Simulation summary

## TiO2-II in No. 60, at a pressure of 6 GPa
r²SCAN results
volume: 10.0 Å³ per atom
measured: TiO2 (P42/mnm) at ambient pressure: volume = 10.41 Å³/atom (diffraction)